Computed values

1. ordered CsAuZn0.5Hg0.5Te2 in C222: rev-vdW-DF2 (remark: doubtful) electron band mass 0.27 m_0
2. FePtAgNi5 in P4/mmm: DFT-HSE06 density of electronic states g(E) within roughly 0.2 eV on either side of the Fermi level 0.307 states/eV per atom, degree of spin polarisation around EF -40.62 %, maximum local spin moment 3.513 μ_B
3. Mg1 Pt1 Sn1 in F-43m: PET-MAD-S 1.6 (machine-learned potential) lowest optical phonon frequency at Γ (imaginary shown as negative) 131.9 cm⁻¹
4. Ge2 Mg1 Pb2 S5 in R3m, in the MgPb2Sn2S5 lattice: DFT-HSE06 calculated minimum vertical band gap 1.764 eV
5. Mn1 Ni3 S4 in P-43m: DFT-PBEsol lowest optical phonon frequency at Γ (imaginary shown as negative) 121.5 cm⁻¹
6. Li2TlGaTe4 in I-4, -1% uniaxial strain along [001]: DFT-PBEsol energy relative to the unstrained structure 0.183 meV/atom, σ (uniaxial, tension positive) -0.184 GPa
7. Nb3 Sc4 Si4 V1 in I-42m: DFT-PBEsol density of electronic states g(E) within roughly 0.4 eV on either side of the Fermi level 0.810 states/eV per atom, largest normal-mode wavenumber at the simulation cell's Brillouin-zone center 341.1 cm⁻¹
8. Ir3 O8 W1 in Immm: vdW-DF2 (remark: doubtful: it includes the strain energy of another functional's geometry) enthalpy of formation -1.45 eV atom⁻¹
9. BaGaInS4 in P4/nbm: SevenNet-0 (machine-learned potential) C44 10.59 GPa, Voigt-Reuss-Hill Poisson ratio ν_VRH 0.289, polycrystalline longitudinal sound velocity 3.392 km s⁻¹, vt (polycrystal) 1.848 km s⁻¹, ΘD (elastic) 203.3 K
10. B8 MgTe: DFT-HSE06 (remark: doubtful: it includes the strain energy of another functional's geometry) enthalpy of formation -0.98 eV atom⁻¹ [experimental value: MgTe (phase not stated): formation enthalpy = -209.3 kJ/mol, or -1.085 eV/atom (298.15 K)]
11. As3 Ba1 in C2/m, (001) biaxial strain, ε∥ = +1.6%, ε⊥ = 0: HSE12s+SOC (remark: doubtful) calculated bandgap energy 0.22 eV
12. V4Co4Si3Ge in P-43m: DFT-PBEsol electron band mass 0.35 m_0
13. Br6 Cs2 Po1 in Fm-3m: rMS-RPBEl atomic volume 48.5 Å^3/atom [experimental value: volume = 36.87 Å³/atom (diffraction)]
14. As1 Cu1 Sr1 in P6_3/mmc: DFT-r2SCAN (remark: without LO-TO splitting) top zone-centre optical mode 199 cm⁻¹
15. ordered Zr0.5Ti0.5VS4 in C2/m: r2SCAN+D3(BJ) (remark: doubtful: the cell and its end members may not have kept one structure) alloy formation enthalpy from the P2/m parent compounds TiVS4 and ZrVS4 8.139 meV/atom
16. Ga1 O4 V1 in Fd-3m: PET-MAD-S 1.6 (machine-learned potential) C44 100.4 GPa, Voigt-Reuss-Hill Poisson ratio ν_VRH 0.373